DFT results

When Hf3S3SeTe2 [P31m] is calculated with HSE06+D3(BJ), the calculated band gap is 0.52 eV. We ran BEEF-vdW on A15 V3As [Pm-3n] and found that its formation energy is -0.43 eV/atom. We ran HSE06+BSE on CaMgPO4F [C2/c] (+2.25% shear strain between [100] and [010]) and found that its binding energy of the lowest direct exciton is 1.032 eV and its refractive index at 589 nm with excitons is 1.700. Experimentally, unstrained CaMgPO4F (isokite, C2/c) has a refractive index of 1.594 (at 589 nm, monoclinic). We ran r2SCAN0 on ilmenite NiTiO3 [R-3] (+1.5% uniaxial strain along [1-100]) (remark: not the ground state) and found that its calculated band gap is 5.52 eV. We ran LDA on TaTiSi4 [Amm2] and found that its density of states within about 0.2 eV of the Fermi level is 0.457 states/eV per atom. When CaScGa [P4/nmm] is calculated with PET-MAD-S 1.6 (machine-learned potential), the formation energy is -0.52 eV/atom. When Zr4AuAg [P4/mmm] is calculated with r2SCAN, the lattice constant a is 3.282 Å, the lattice constant c is 11.82 Å, the density is 8.733 g/cm³ and the mean distance to the nearest neighbour is 3.003 Å. When ordered AlSe0.5S0.5 [Pmn2_1] is calculated with r2SCAN+D3(BJ), the hole mass (harmonic mean over directions) is 0.874 m_e. When CdAu2Sn [Pm] is calculated with PBEsol, the density of states within about 0.2 eV of the Fermi level is 0.316 states/eV per atom, the mean Fermi velocity is 9.422 10⁵ m/s, the shear modulus (Hill average) is 20.96 GPa, the Young's modulus (Hill average) is 58.50 GPa, the Drude plasma energy (mean over directions) is 6.871 eV and the resistivity times mean free path, ρλ (mean over directions) is 11.57 10⁻¹⁶ Ω m². We ran PBEsol on ZnGeP2 [P-4m2] (+1% biaxial strain in the (001) plane) (remark: without LO-TO splitting) and found that its highest zone-center phonon is 370 cm-1. Experiment gives unstrained ZnGeP2 (I-42d) a highest zone-centre phonon of 399 cm⁻¹ (optical phonon spectroscopy). We ran optB86b-vdW on TaPt [Cmcm] (+1.5% biaxial strain in the (010) plane) and found that its density of states within about 0.2 eV of the Fermi level is 0.850 states/eV per atom and its mean Fermi velocity is 3.289 10⁵ m/s. We ran PBEsol on CaScS2 [R-3m] (remark: without LO-TO splitting) and found that its highest zone-center phonon is 318 cm-1.